{"formula": "Pt2GaSbS2", "sg": "P21", "case": "(100) surface", "xc": "r2SCAN", "E_vac − E_VBM [eV]": 5.59}
{"formula": "KNb6S8", "sg": "P-3", "xc": "r2SCAN", "enthalpy of formation [eV atom⁻¹]": -1.36}
{"formula": "TlEr2W2O8(AsO4)", "sg": "C2/c", "xc": "PBE0", "remark": "without LO-TO splitting", "highest optical phonon frequency at Γ [cm⁻¹]": 1024}
{"formula": "K2Hf3O6(O2)", "sg": "C2/m", "xc": "HSE06", "enthalpy of formation [eV atom⁻¹]": -2.85}
{"formula": "Ca2AgNi2V2O8(AsO4)", "sg": "P21/c", "case": "temperature: 300", "xc": "r²SCAN+U", "remark": "without scattering by spins", "phonon thermal conductivity κ_ph in the direction where it is highest, from the Boltzmann equation with r2SCAN+U at 300 K [W/mK]": 1.68, "orientation-averaged κ_ph at 300 K with all elements monoisotopic (Boltzmann transport, r2SCAN with a Hubbard U correction) [W/mK]": 1.48, "lattice thermal conductivity along the a axis at 300 K from the Boltzmann transport equation with r2SCAN+U [W/mK]": 1.34, "b-axis lattice thermal conductivity κ_l at T = 300 K from Boltzmann transport theory at the r²SCAN+U level [W/mK]": 1.43, "κ_L along c at 300 K (r2SCAN+U, phonon BTE) [W/mK]": 1.65}
{"formula": "Li2C2O4", "sg": "P21/c", "xc": "HSE06, on the structure from r²SCAN, of the electrons alone, at long wavelengths", "optical birefringence from the HSE06 hybrid functional": 0.143, "n (HSE06)": 1.589}
{"formula": "MgGa2HfN4", "sg": "R-3m", "xc": "r2SCAN", "net spin moment [μB per atom]": 0.00}
{"formula": "Cu2GeO3", "sg": "Pnma", "xc": "r2SCAN", "net spin moment [μB per atom]": 0.00}
{"formula": "ZnPd3O7", "sg": "Pnma", "xc": "r2SCAN", "net spin moment [μB per atom]": 0.00}
{"formula": "BaSc4O6", "sg": "Cmcm", "xc": "r²SCAN, for the best-conducting or the mean polarisation", "lowest plasmon energy (best-conducting or mean polarization) [eV]": 2.18}
{"formula": "Sb4Te3", "sg": "R-3m", "xc": "r²SCAN+D4", "enthalpy of formation [eV atom⁻¹]": -0.09}
{"formula": "wurtzite AlN", "sg": "P63mc", "experiment": "density = 3.3 g/cm³ (wurtzite, 298 K), cohesive energy = 5.85 eV per atom (with the zero-point energy taken out)", "xc": "r2SCAN", "crystallographic density D_x [g/cm3]": 3.28, "decomposition energy ΔE_d (compound minus competing phases) [meV/atom]": -1634, "cohesive energy E_c [eV atom⁻¹]": 5.83}
{"formula": "PtRh2O5", "sg": "C2/c", "xc": "HSE06", "computed band gap E_g [eV]": 1.32}
{"formula": "ZnGa2GeN4", "sg": "Pmc21", "xc": "r2SCAN", "enthalpy of formation [eV atom⁻¹]": -0.47}
{"formula": "(OF2)(PF5)", "sg": "C2/m", "xc": "r²SCAN+rVV10", "G-modulus [GPa]": 4, "tensile modulus [GPa]": 11}
{"formula": "LuCu6Ta7O22(10-2) surface", "sg": "C2", "xc": "r2SCAN", "surface energy per unit area [J/m²]": 1.08}